Calculated properties

Task: estimate the PBE result for Sn₂SiGe₃ (space group P3m1, no. 156).
Answer: formation enthalpy 0.07 eV per atom

Task: estimate the LAK result for VW₂Si₆ (space group Fmmm, no. 69).
Answer: volume 13.3 Å^3/atom

Q: What does PET-MAD-S 1.6 (machine-learned potential) give for Ba₂OI₂ (space group Ibam, no. 72) (-2.25% (001) biaxial strain)?
A: The E_strain is 5.972 meV atom⁻¹ and the average in-plane stress (tensile positive) is -1.253 GPa.

Q: What does PET-OMat-S+D3(BJ) (machine-learned potential) give for VSnS₄ (space group P3m1, no. 156)?
A: The G_VRH is 19.59 GPa, the VRH Young's modulus is 49.81 GPa, the elastic stiffness constant C11 is 115.8 GPa, the elastic stiffness constant C12 is 31.15 GPa, the elastic stiffness constant C13 is 11.79 GPa and the elastic stiffness constant C33 is 38.61 GPa.

Task: estimate the HSE06@PBE result for SnGeS2 (space group P4mm).
Answer: theoretical band-gap energy 0.58 eV

Q: What does AM05 give for Cs₂SrV₄O₁₂ (space group P4/mmm, no. 123) (ε_[001] = +3%, uniaxial)?
A: The hole effective mass (harmonic mean over directions) is 3.182 m0.

Task: estimate the GFN1-xTB (tight binding) result for Al3InP4 (space group Amm2) (+1.5% uniaxial strain along [100]).
Answer: volume 22.9 Å^3/atom

Task: estimate the PBE0 result for ordered Mg₀.₅Zn₀.₅O (space group P3m1, no. 156) (ε_[112̄0] = +1.5%, uniaxial).
Answer: theoretical minimum direct band gap 4.184 eV
When Mg0.5Zn0.5O (alloy, P63mc) is measured, the band gap is 4.5 eV (film).

Q: What does PBEsol give for CuAlC₂O₆ (space group R3̄, no. 148) (-0.75% (0001) biaxial strain)?
A: The lattice parameter a is 4.540 angstrom, the lattice parameter c is 15.01 angstrom, the volumetric mass density is 3.915 g/cm3, the mean nearest-neighbor separation is 1.444 angstrom, the minimum first-shell coordination distance d_min of Cu is 2.228 angstrom and the largest Cu–ligand distance in the first coordination shell is 2.228 angstrom.

Task: estimate the PBE result for Cr6GaPb (space group Pm-3).
Answer: volumetric mass density 9.066 g/cm3, mean nearest-neighbor separation 2.229 angstrom, lattice parameter a 4.760 angstrom and average distance from the Cr site to its 14 nearest neighbors 2.771 angstrom

Q: What does WC give for C15 ScAl2 (space group Fd-3m) (+4.5% biaxial strain in the (001) plane, other dimensions held)?
A: The near-Fermi-level density of states (DOS, window half-width ≈ 0.2 eV) is 0.642 states/eV per atom, the E_strain is 47.55 meV atom⁻¹ and the average in-plane stress (tensile positive) is 8.448 GPa.

Q: What does r2SCAN+rVV10 give for NiCu (space group Cmmm, no. 65) (remark: doubtful: the average over energy may be far from the value at the Fermi level itself, and can even change the other way)?
A: The near-Fermi-level density of states (DOS, window half-width ≈ 0.2 eV) is 0.867 states/eV per atom.

Task: estimate the PBE result for zinc blende ZnTe.
Answer: volume 29.5 Å^3/atom
In experiments on it, the volume is 28.08 Å³/atom (diffraction).

Task: estimate the mBJ result for theta-Al₂O₃ (ε_[001] = +2%, uniaxial).
Answer: electron band mass 0.43 m0

Task: estimate the HSE03 result for In₅PAs₂Sb₂ (space group Cm, no. 8) (-3.6% biaxial (010) strain at constant perpendicular cell length).
Answer: theoretical band-gap energy 0.65 eV

Q: What does PBE give for KLiTa₂O₆ (space group R3, no. 146)?
A: The electron band mass is 0.97 m0.

Q: What does PBEsol give for CuPt-ordered In₀.₅Ga₀.₅Sb (space group R3m, no. 160) (remark: without LO-TO splitting)?
A: The highest optical phonon frequency at Γ is 205 cm⁻¹.

Q: What does PBEsol give for Pb₃Ge₃WO₁₂ (space group R3, no. 146) (+2% (0001) biaxial strain)?
A: The lattice parameter a is 11.63 angstrom, the lattice parameter c is 8.520 angstrom, the volumetric mass density is 6.061 g/cm3, the mean nearest-neighbor separation is 1.858 angstrom, the minimum first-shell coordination distance d_min of Pb is 2.362 angstrom and the largest Pb–ligand distance in the first coordination shell is 2.435 angstrom.

Task: estimate the r2SCAN result for ordered Si₀.₇₅Sn₀.₂₅ (space group P4̄m2, no. 115).
Answer: Debye temperature from elastic constants 437.8 K

Q: What does LDA (VWN) give for TaMoSe₄ (space group P2/m, no. 10) (at 1 GPa)?
A: The near-Fermi-level density of states (DOS, window half-width ≈ 0.2 eV) is 0.534 states/eV per atom.

Q: What does revPBE give for ordered Ta₀.₅Nb₀.₅N (space group P6̄m2, no. 187) (+2% biaxial (0001) strain at constant perpendicular cell length)?
A: The theoretical band-gap energy is 0.00 eV.

Q: What does vdW-DF2 give for a sheet of HfZrSn₂Se₈ (remark: doubtful)?
A: The electron work function is 6.12 eV.

Task: estimate the SevenNet-0 (machine-learned potential) result for Sr₂HfTiO₆ (space group Amm2, no. 38) (ε_[010] = -3%, uniaxial).
Answer: E_strain 8.271 meV atom⁻¹ and uniaxial stress σ (positive in tension) -6.619 GPa

Q: What does HSE06@PBE give for HfMoO5 (space group Pmn21) (+2.4% uniaxial strain along [010], other dimensions held)?
A: The theoretical minimum direct band gap is 2.373 eV.

Task: estimate the HSE06@PBE result for Pb₂SiGeN₄ (space group P3m1, no. 156).
Answer: theoretical minimum direct band gap 2.191 eV

Task: estimate the LDA result for AgIn₂Au (space group Cmmm, no. 65).
Answer: formation enthalpy 0.03 eV per atom

Task: estimate the optB88-vdW result for Sn₂CGe (space group P4̄m2, no. 115).
Answer: formation enthalpy 0.63 eV per atom

Q: What does MACE-MPA-0 (machine-learned potential) give for LiCuO₂ (space group P3m1, no. 156)?
A: The volume is 9.9 Å^3/atom.

Task: estimate the rev-vdW-DF2 result for Ge₂Si (space group I4/mmm, no. 139).
Answer: volume 18.6 Å^3/atom

Task: estimate the SevenNet-l3i5 (machine-learned potential) result for ZnPtO₃ (space group Cmcm, no. 63) (at 4 GPa).
Answer: volume 10.5 Å^3/atom

Q: What does PBEsol give for Ca₂HfPbO₆ (space group P4/mmm, no. 123) (keeping the Ca₂TiPbO₆ lattice) (remark: doubtful)?
A: The hole effective mass (harmonic mean over directions) is 0.557 m0.

Q: What does LAK give for OsS2 (space group Pa-3) (on the lattice of OsSe2)?
A: The theoretical minimum direct band gap is 0.637 eV.